Simulation summary

| crystal | space group | case | method | remark | result | experiment |
|---|---|---|---|---|---|---|
| Zr4VCrN6 | C2/m | - | HSE06 | doubtful | mean atomic volume 11.2 Å³ per atom | - |
| Co₅MoTa₆ | Immm | - | PBEsol | not the ground state | density of states within about 0.4 eV of the Fermi energy 0.981 states/eV per atom; spin polarisation of the electronic states near the Fermi level 0.71 %; highest spin magnetic moment among all atomic sites 1.317 μB | - |
| Al₃GaLa₄ | C2/m | - | rev-vdW-DF2 | - | density of states within about 0.2 eV of the Fermi energy 0.511 states/eV per atom | - |
| Ni2SiGe | Fm-3m | - | MACE-MPA-0 (machine-learned potential) | - | softest optical mode frequency at q = 0 (negative if unstable) 82.33 1/cm | - |
| CoGa₄La₂Ru₃ | P4̄m2 | - | PBEsol | - | density of states within about 0.2 eV of the Fermi energy 0.499 states/eV per atom | - |
| C₂H₄FNS | P1̄ | - | r²SCAN+D3(BJ) | - | calculated smallest direct gap 3.252 eV | - |
| Cu₃Ir₂Ni | Pmmm | - | HSE06 | - | density of states within about 0.2 eV of the Fermi energy 0.478 states/eV per atom; G_VRH 71.12 GPa; VRH Young's modulus 191.4 GPa; Poisson's ratio (Voigt–Reuss–Hill average) 0.345; polycrystalline longitudinal sound velocity 4.630 km/s; aggregate shear-wave velocity VS 2.250 km/s | - |
| Co5CuTi6 | Cmmm | - | SevenNet-0 (machine-learned potential) | - | G_VRH 22.19 GPa; VRH Young's modulus 63.54 GPa; Poisson's ratio (Voigt–Reuss–Hill average) 0.432; polycrystalline longitudinal sound velocity 5.252 km/s; aggregate shear-wave velocity VS 1.820 km/s; θD from the mean sound velocity 259.8 K | - |
| C₄H₅N₃Se₅ | P1̄ | - | r²SCAN+D3(BJ) | - | mean atomic volume 15.9 Å³ per atom | - |
| AlCu₂FeO₄ | P3̄m1 | - | PET-OMat-S (machine-learned potential) | - | softest optical mode frequency at q = 0 (negative if unstable) 60.33 1/cm | - |
| Ge₃SSe₅ | P31m | - | r2SCAN | doubtful: it includes the strain energy of another functional's geometry | ΔHf -0.18 eV atom⁻¹ | - |
| Ba₂MnSe₄ | Fmmm | - | r2SCAN | not the ground state | a-axis lattice constant 7.015 Å; lattice parameter b 7.019 Å; cell length c 16.21 Å; ρ 5.372 g/cm3; mean NN distance 2.726 Å | - |
| GeO₈Zr₃ | I4̄2m | +1.6% strain along [001], no Poisson relaxation | HSE06 | - | calculated E_gap 5.79 eV | - |
| Ag2CO3 | P21/m | -0.75% uniaxial strain along [100] | HSE06 | - | calculated smallest direct gap 2.681 eV | - |
| C₃InLuN₆ | R3 | - | r2SCAN | - | mean atomic volume 14.6 Å³ per atom | - |
| Ba₂CaRuSe₆ | I4/m | biaxial ε∥ = -1.2%, (001) plane | SOGGA | - | calculated E_gap 0.00 eV | - |
| Fe₄Mn₃ | I4/mmm | - | PBEsol | - | net spin moment 1.58 μB/atom | - |
| HfSe₅Te₅Zr₄ | P3m1 | +3% strain along [11̄00], no Poisson relaxation | r²SCAN+rVV10 | - | calculated E_gap 0.00 eV | - |
| BiLa₂O₄Te₂Y | Amm2 | under uniaxial strain of -1% in the [010] direction | r2SCAN | doubtful: the result may have an error that comes from the set-up or the analysis | average electron effective mass 1.19 m₀ | - |
| Li₂O₃Ru | Immm | - | PBEsol | - | density of states within about 0.2 eV of the Fermi energy 0.425 states/eV per atom; spin polarisation of the electronic states near the Fermi level -14.19 %; highest spin magnetic moment among all atomic sites 0.501 μB | - |
| Ge₂Ir | Fm3̄m | - | BEEF-vdW | - | mean atomic volume 18.0 Å³ per atom | - |
| zinc-blende CdSe | - | - | PBEsol | - | directionally averaged hole effective mass (harmonic mean) 0.130 m₀; G_VRH 15.31 GPa; VRH Young's modulus 41.85 GPa; C11 63.93 GPa; C12 46.68 GPa | CdSe (F-43m): Young's modulus 53 GPa (film, on GaSb (211)B substrate, nanoindentation); CdSe (P63mc): hole mass 0.6 m_e, shear modulus 15.3 GPa |
| C₁₄H₈CuP₆O₂ | P1̄ | at 3 GPa | r²SCAN+D3(BJ) | - | ρ 2.216 g/cm3; mean NN distance 1.300 Å; average first-shell bond length around the P site 1.683 Å | - |
| alpha-PbO | P4/nmm | +1% uniaxial strain along [110] | r²SCAN+rVV10 | - | average transverse strain -0.402 % | - |
| Co₂FeRh | I4/mmm | - | PET-OMat-S (machine-learned potential) | - | softest optical mode frequency at q = 0 (negative if unstable) 157.7 1/cm | - |
| Ni₃Ti₂ | Cmcm | under uniaxial strain of +3% in the [100] direction | SG4 | - | density of states within about 0.2 eV of the Fermi energy 0.805 states/eV per atom; strain-induced change in total energy 6.744 meV/atom; σ_uniaxial (tensile > 0) 5.821 GPa | - |
| S₆Sn₂Zr | R3̄ | - | HSE06+D3(BJ) | - | mean atomic volume 21.9 Å³ per atom | - |
| double perovskite CoFeLa₂O₆ | R3̄ | under uniaxial strain of -0.75% in the [0001] direction | BLYP | - | net spin moment 0.50 μB/atom | - |
| Cu₃NiPd | C2/c | - | PBEsol+DMFT | - | maximum dynamically screened moment of a d shell in the paramagnetic state 0.364 μB; maximum equal-time d-shell moment 0.994 μB; quasiparticle mass renormalization 1.791 | - |
| Bi2Ge3O9 | P63/m | +0.5% biaxial strain in the (0001) plane | PET-OMat-S+D3(BJ) (machine-learned potential) | - | mean atomic volume 15.2 Å³ per atom | unstrained Bi2Ge3O9 (P63/m): volume 14.86 Å³/atom (diffraction) |
| Ge₄Ir₂NiPt | Pm | - | r2SCAN | - | mean bond length between the Ir site and its 10 nearest neighbours 2.684 Å | - |
| CaPt2ZnGe | P4/nmm | - | PET-OMat-S (machine-learned potential) | - | mean atomic volume 18.9 Å³ per atom | - |